compound	space group	system	functional	volume [Å³/atom]	observed
TiZr2TaSi4	Pmm2	+1.6% uniaxial strain along [010]	PBE	16.7	-
HfTi2	C2/m	+1.2% uniaxial strain along [001]	r2SCAN	19.1	-
InGaNAs	P3m1	+2% uniaxial strain along [0001]	PET-MAD-S 1.6 (machine-learned potential)	19.2	-
NbZrO4	P-4m2	+1.2% biaxial strain in the (001) plane	SevenNet-0 (machine-learned potential)	11.6	-
Hf2WMoN4	C2/m	+2.4% uniaxial strain along [010]	PBEsol	10.8	-
CuCr2S2Te2	Cm	-0.75% biaxial strain in the (100) plane	MACE-MPA-0 (machine-learned potential)	20.8	-
KBiTi2O6	Fm-3m	at 2 GPa	PBE+SOC	12.0	-
rock-salt tin antimonide	Fm-3m	-2% uniaxial strain along [111]	LDA	27.5	unstrained SnSb (Fm-3m): volume = 28.79 Å³/atom (diffraction)
CdGeAs2 (cadmium germanium arsenide)	Aem2	+1.6% biaxial strain in the (100) plane	r2SCAN	26.1	-
ZrTi3Si2Ge2	Pmm2	at 12 GPa	PBE	14.9	-
TeMoO6	P4/mmm	-	PET-MAD-S 1.6 (machine-learned potential)	13.6	-
InB3N4	Imm2	-	PET-OMat-S+D3(BJ) (machine-learned potential)	11.6	-
LuYCo4	F-43m	spins ferromagnetic	PBE	15.0	-
BaSrTi2O6 (BST50)	I4mm	+2% biaxial strain in the (100) plane	PBEsol	12.7	-
MoC2	P6222	-	r2SCAN	8.8	-
diamond (carbon)	-	-	AM05	5.6	volume = 5.67 Å³/atom (diffraction)
zinc-blende SiGe	F-43m	-	SCAN	21.3	-
Mn5FeSn2	Amm2	at 5 GPa	MACE-MPA-0 (machine-learned potential)	13.3	-
Ga2AlPAs2	P3m1	-1.2% uniaxial strain along [0001]	GFN1-xTB (tight binding)	22.6	-
TiVSi4	P21/m	-	PET-MAD-S 1.6 (machine-learned potential)	13.4	-
NiCu5	P4/mmm	-0.5% uniaxial strain along [100]	PET-OMat-S (machine-learned potential)	11.6	-
In5As3Sb2	Imm2	-	PBE	32.2	-
YAlN2	P3m1	-	revPBE	14.7	-
Gd3Rh3Zn8	Immm	-	PBE+U	18.2	-